Simulation summary

Compound; Space group; Case; experiment; Functional; Mean atomic volume [Å³/atom]
Ga2AlP3; P3m1; -; -; SevenNet-l3i5 (machine-learned potential); 20.8
PbHfO2S; No. 123; at a pressure of 12 GPa; -; DFT (PBE); 16.2
Pd6Ge2Si; No. 189; P-62m site ordering, fraction of unlike pairs = 42%; -; SevenNet-l3i5 (machine-learned potential); 15.2
α-moly disilicide; -; (110) in-plane biaxial strain of +2%; unstrained MoSi2 (I4/mmm): volume 13.42 Å³/atom (diffraction); DFT (PBE); 14.0
CoCuGe2; No. 58; -; -; RPBE; 15.0
CuMn5O8; I-4m2; -; -; PBE+U; 11.4
Ga3AlO6; No. 8; under uniaxial strain of +1% in the [010] direction; -; DFT (PBEsol); 10.3
AsBN2; No. 160; -; -; DFT-LDA; 11.8
CoPd; No. 221; -; -; DFT (PBEsol); 12.8
Si3Ge5; No. 6; (010) in-plane biaxial strain of +2%; -; GFN1-xTB (tight binding); 24.0
Mn6RuPdN2; P4/mmm; +0.75% biaxial strain in the (001) plane; -; SevenNet-0 (machine-learned potential); 11.4
Ba3Mg2Bi3; P-4m2; at 6 GPa; -; DFT (PBE); 32.0
InAl2BN4; No. 8; -; -; SevenNet-0 (machine-learned potential); 10.6
TiW3C2N2; No. 156; under uniaxial strain of -0.8% in the [1-100] direction; -; DFT (PBEsol); 10.0
Zn2ScAl3O8; No. 166; -; -; rigid-ion Morse (force field); 10.0
CdSnSeTe; No. 156; -; -; r2SCAN meta-GGA; 34.0